DFT results

Al2HfO5 (No. 63) by HSE06 -> calculated bandgap 6.82 eV
LiLaBi2 (No. 129) by HSE06 -> calculated bandgap 0.00 eV
Mn3O4 (manganese(II,III) oxide) (No. 141) by HSE06 -> calculated bandgap 2.79 eV
fergusonite terbium tantalate by HSE06 (remark: 4f levels left out) -> calculated bandgap 5.70 eV; vs measured: band gap = 4.0 eV (optical transmittance)